compound & space group & case & theory & result & experiment \\
\hline
Ta6VRu & I4/mmm, #139 & Ag substitutional on Ru (Ag_Ru), 1 out of 4 & DFT-r2SCAN & lattice constant a 4.554 Å; c lattice constant 13.06 Å; mean dopant-site bond length (CN = 8) 2.822 Å; change in average atomic volume 0.798 % & - \\
In5GaSe4S2 & P3m1, #156 & Cl substitutional on S (Cl_S) (site 2 of 2), 1 out of 6 & r²SCAN+D3(BJ) & lattice constant a 3.938 Å; c lattice constant 24.86 Å; mean dopant-site bond length (CN = 3) 2.720 Å; change in average atomic volume 0.819 % & - \\
anti-ThCr2Si2-type La2BiO2 & - & - & DFT-r2SCAN & lattice constant a 4.078 Å; c lattice constant 14.25 Å & a = 4.084 Å (powder) \\
CsAsH & C2/m, #12 & Sb substitutional on As (Sb_As), 1 out of 12 & DFT-r2SCAN & lattice constant a 12.25 Å; unit-cell parameter b 5.727 Å; c lattice constant 5.152 Å; average distance from the dopant site to its nearest neighbor 1.742 Å; change in average atomic volume 1.631 % & - \\
Pd5Au2Zn2 & C2/m, #12 & - & DFT-r2SCAN & lattice constant a 11.98 Å; unit-cell parameter b 4.014 Å; c lattice constant 6.006 Å & - \\
HfNb2B4 & Immm & C substituting for B (9-fold site), 1 in 20 & DFT-r2SCAN & lattice constant a 3.149 Å; unit-cell parameter b 3.358 Å; c lattice constant 14.15 Å; mean dopant-site bond length (CN = 2) 1.797 Å; change in average atomic volume -0.570 % & - \\
Au2BrI & Cmme, #67 & - & r²SCAN+D3(BJ) & lattice constant a 5.944 Å; unit-cell parameter b 6.065 Å; c lattice constant 13.29 Å & - \\
purple plague (AuAl2) & Fm-3m & Ta substituting for Al, 1 in 32 & DFT-r2SCAN & lattice constant a 6.021 Å; mean dopant-site bond length (CN = 4) 2.646 Å; change in average atomic volume 0.524 % & - \\
PtZn3 & Pmmn, #59 & Pd substitutional on Pt (Pd_Pt), 1 out of 8 & DFT-r2SCAN & lattice constant a 4.368 Å; unit-cell parameter b 5.327 Å; c lattice constant 4.817 Å; mean dopant-site bond length (CN = 12) 2.696 Å; change in average atomic volume -0.174 % & - \\
cubic trihafnium tetranitride & I-43d, #220 & - & DFT-PBEsol & lattice constant a 6.652 Å & a = 6.701 Å (powder X-ray diffraction) \\
Hf2WCr3 & R-3m, #166 & Zr substitutional on Hf (Zr_Hf), 12.5% Zr-doped & DFT-r2SCAN & lattice constant a 5.072 Å; c lattice constant 12.59 Å; mean dopant-site bond length (CN = 16) 3.026 Å; change in average atomic volume 0.260 % & - \\
Ga2Al3O8 & C2/m, #12 & P substitutional on O (P_O) (site 1 of 3), 1 out of 16 & DFT-r2SCAN & lattice constant a 10.76 Å; unit-cell parameter b 5.809 Å; c lattice constant 4.906 Å; mean dopant-site bond length (CN = 4) 2.014 Å; change in average atomic volume 11.60 % & - \\